Co5Ni (No. 10) by PET-OMat-S (machine-learned potential) → cell volume per atom 11 Å^3/atom
calcium selenogallate (No. 111) by r2SCAN+D3(BJ) → cell volume per atom 28 Å^3/atom; vs expt.: CaGa2Se4 (Fddd): volume = 25.00 Å³/atom (diffraction)
wurtzite CdSe (P63mc), -1.5% uniaxial strain along [11-20] by bond-order (force field) → cell volume per atom 27 Å^3/atom; vs expt.: unstrained CdSe (P63mc): volume = 28.05 Å³/atom (diffraction)
selenium oxydifluoride (No. 1) by rVV10 → cell volume per atom 17 Å^3/atom; vs expt.: SeOF2 (Pca21): volume = 16.44 Å³/atom (diffraction)
Ta2CO (No. 123) by DFT-PBEsol → cell volume per atom 11 Å^3/atom
Hf3SiO8 (P-43m) by DFT-PBEsol → cell volume per atom 10 Å^3/atom
Mg3Sc4Al (P4/mmm) by HISS → cell volume per atom 22 Å^3/atom
Mg4SeTe3 (No. 160) by DFT-PBEsol → cell volume per atom 31 Å^3/atom
Sn2Si3 (No. 166) by r2SCAN+rVV10 → cell volume per atom 26 Å^3/atom
InCo2Ti (No. 225) by OFR2 → cell volume per atom 13 Å^3/atom
strontium aluminum niobate (No. 87), under uniaxial strain of +2.4% in the [110] direction by DFT-r2SCAN (remark: doubtful) → cell volume per atom 12 Å^3/atom
RuCo2Si2 (No. 139) by mBEEF → cell volume per atom 12 Å^3/atom
LaYIn2O6 (Pmn21) by DFT-PBEsol → cell volume per atom 13 Å^3/atom
ZrInAgSe3 (No. 11) by SCAN+rVV10 → cell volume per atom 25 Å^3/atom
TiNa3KS4 (No. 215) by DFT-PBEsol → cell volume per atom 32 Å^3/atom
NbW4Mo (C2/m), -3% uniaxial strain along [010] by WC → cell volume per atom 16 Å^3/atom
SbSeCl (No. 12), (100)-plane biaxial strain: +3% by PET-MAD-S 1.6+D3(BJ) (machine-learned potential) → cell volume per atom 28 Å^3/atom
pentacopper silicide (No. 155) by DFT-r2SCAN → cell volume per atom 12 Å^3/atom
Mo3W (Fm-3m) by DFT-HSE06 → cell volume per atom 16 Å^3/atom
PdCaH6 (No. 166) by revTPSS → cell volume per atom 9 Å^3/atom
cobalt monoaluminide (No. 123) by DFT-PBEsol → cell volume per atom 11 Å^3/atom
Ir3CoSb4Te4 (No. 146), (0001)-plane biaxial strain: +2.4% by DFT-HSE06 → cell volume per atom 22 Å^3/atom
Sn3SeS5 (No. 146), under uniaxial strain of -0.75% in the [11-20] direction by r2SCAN+D3(BJ) → cell volume per atom 24 Å^3/atom
Ta3ZrC4 (P-6m2) by DFT-PBEsol → cell volume per atom 11 Å^3/atom
GaCuKBO4 (No. 82) by MACE-MPA-0 (machine-learned potential) → cell volume per atom 11 Å^3/atom
AuLaSb (No. 186) by AM05 → cell volume per atom 26 Å^3/atom; vs expt.: AuLaSb (P63/mmc): volume = 26.13 Å³/atom (295 K, diffraction)
Al3Zr3Si2C4 (No. 164) by mBEEF → cell volume per atom 13 Å^3/atom
VB4 (No. 12) by PET-MAD-S 1.6 (machine-learned potential) → cell volume per atom 8 Å^3/atom
AuIr2Ca3 (No. 123) by DFT-PBEsol → cell volume per atom 20 Å^3/atom
AlBNP (Pmm2) by DFT-PBEsol → cell volume per atom 11 Å^3/atom
HfTiSi (P4/nmm), +2.4% uniaxial strain along [110] by DFT (LDA) → cell volume per atom 17 Å^3/atom
InGaN2 (P2/m) by DFT-HSE06 → cell volume per atom 11 Å^3/atom